PBEsol+U gives NiCrO4 (nickel chromate) (space group Cmcm, No. 63) (+1.6% biaxial strain parallel to (001)) a largest atomic spin magnetic moment of 1.550 μ_B. PBE+U gives rutile nickel fluoride (space group P4_2/mnm, No. 136) (+2.4% equibiaxial strain in (001), other strain components zero) a largest atomic spin magnetic moment of 1.872 μ_B, a ΔE vs. the undeformed cell of 7.242 meV/atom and a mean in-plane stress σ∥ (positive = tensile) of 4.657 GPa. Experiment gives unstrained NiF2 (rutile, P42/mnm) an ordered moment of 2 μB (for Ni). PBE predicts that Ta4NiAs (space group P4/mcc, No. 124) has a largest atomic spin magnetic moment of 0.070 μ_B. r2SCAN predicts that CrN (space group I4/mmm) (at 10 GPa) has a largest atomic spin magnetic moment of 2.268 μ_B. As measured, CrN (phase not stated) at ambient pressure has an ordered moment of 2.36 μB (for Cr, 4.2 K, low-temperature distorted phase, neutron diffraction). PBE predicts that V3Al3B5 (space group P6_3/mmc, No. 194) has a largest atomic spin magnetic moment of 0.000 μ_B. PBEsol gives ScLaBiFeO6 (space group R3, No. 146) (uniaxial [0001] strain of +1.5%) (remark: not the ground state) a largest atomic spin magnetic moment of 3.665 μ_B, a ΔE vs. the undeformed cell of 0.888 meV/atom and a uniaxial normal stress (compression negative) of 1.505 GPa. LDA+U gives FeTaO4 (iron(III) tantalate) (space group Cmmm, No. 65) (remark: not the ground state) a largest atomic spin magnetic moment of 4.141 μ_B. Experimentally, FeTaO4 (P42/mnm) has an ordered moment of 2.96 μB (for Fe, 77 K). WC gives BaMnO3 (barium manganite) (space group P6_3mc, No. 186) (-0.75% biaxial strain parallel to (0001)) a largest atomic spin magnetic moment of 2.690 μ_B. Measurements on unstrained BaMnO3 (hexagonal, P63/mmc) find an ordered moment of 3 μB (for Mn, 1.8 K). PBE+U predicts that Co2OF2 (space group I4/mmm, No. 139) has a largest atomic spin magnetic moment of 2.690 μ_B. PBE+U gives BaNi2Cr2O8 (space group P1) a largest atomic spin magnetic moment of 1.780 μ_B. r2SCAN predicts that Hf2TiVO8 (space group Cm, No. 8) (+2% equibiaxial strain in (100), other strain components zero) has a largest atomic spin magnetic moment of 0.748 μ_B and a mean in-plane stress σ∥ (positive = tensile) of 7.111 GPa. r2SCAN predicts that MgCoPtO4 (space group Imma, No. 74) has a largest atomic spin magnetic moment of 2.620 μ_B. PBE+U gives Ba2Mn2CoF10 (space group C2/m) a largest atomic spin magnetic moment of 4.670 μ_B. PBE gives Na2SrV4 (space group Ima2, No. 46) a largest atomic spin magnetic moment of 1.110 μ_B. PBE+U gives CsTl2VF6 (space group R-3, No. 148) a largest atomic spin magnetic moment of 1.890 μ_B. PBEsol predicts that TiBiSc2O6 (space group R3, No. 146) (at the lattice parameters of TiBiFe2O6) has a largest atomic spin magnetic moment of 0.208 μ_B. r2SCAN+D3(BJ) gives TaMo3S5Se3 (space group P3m1) (remark: doubtful) a largest atomic spin magnetic moment of 0.441 μ_B. r2SCAN+rVV10 predicts that MnCl2 (manganese(II) chloride) (space group P-3m1, No. 164) (at the lattice parameters of TiCl2) has a largest atomic spin magnetic moment of 4.372 μ_B. WC predicts that NiTiF6 (space group Fm-3m, No. 225) has a largest atomic spin magnetic moment of 1.730 μ_B. r2SCAN gives Ca2TiMnO6 (space group Fm-3m, No. 225) (at the lattice parameters of Sr2TiMnO6) a largest atomic spin magnetic moment of 2.731 μ_B. rev-vdW-DF2 predicts that VMnFe4 (space group P-6m2, No. 187) (+3% biaxial strain parallel to (0001)) (remark: doubtful) has a largest atomic spin magnetic moment of 3.015 μ_B. PW91 predicts that fcc nickel (↑↓↑↓ spin stacking of (001) planes) has a largest atomic spin magnetic moment of 0.000 μ_B. In the lab, Ni (fcc, Fm-3m) shows an ordered moment of 0.6 μB (for Ni, 0 K, neutron diffraction). r2SCAN gives Cs2MnTe2 (space group Ibam, No. 72) (uniaxial [010] strain of -3%) a largest atomic spin magnetic moment of 4.389 μ_B, a ΔE vs. the undeformed cell of 3.491 meV/atom and a uniaxial normal stress (compression negative) of -0.837 GPa. PBEsol predicts that Sr3TiRuO7 (space group I4mm, No. 107) (-1.5% biaxial strain parallel to (110)) (remark: doubtful) has a largest atomic spin magnetic moment of 0.180 μ_B. r2SCAN predicts that γ-LiV2O5 (remark: doubtful: two programs disagree under PBEsol) has a largest atomic spin magnetic moment of 0.935 μ_B. PBE+U gives VRh2O6 (space group P4_2/mnm, No. 136) a largest atomic spin magnetic moment of 1.100 μ_B. LDA gives Ba3Ru2O7 (space group I4/mmm, No. 139) (remark: doubtful) a largest atomic spin magnetic moment of 0.071 μ_B. r2SCAN gives K2TlV3F12 (space group R-3m) a largest atomic spin magnetic moment of 1.890 μ_B. PBE+U gives CrSbO2F2 (space group C2/c, No. 15) a largest atomic spin magnetic moment of 2.900 μ_B. PBE gives Ba2NiMoO6 (space group Fm-3m, No. 225) (at the lattice parameters of Sr2NiMoO6) a largest atomic spin magnetic moment of 1.591 μ_B. In experiments on Ba2NiMoO6 (Fm-3m), the ordered moment is 2.04 μB (for Ni, by neutron diffraction, on a powder). PBE+U gives BaRhFeO4 (space group Pmmn, No. 59) a largest atomic spin magnetic moment of 4.260 μ_B. HSE06 predicts that Mn6IrPtN2 (space group P4/mmm, No. 123) (remark: doubtful) has a largest atomic spin magnetic moment of 3.969 μ_B.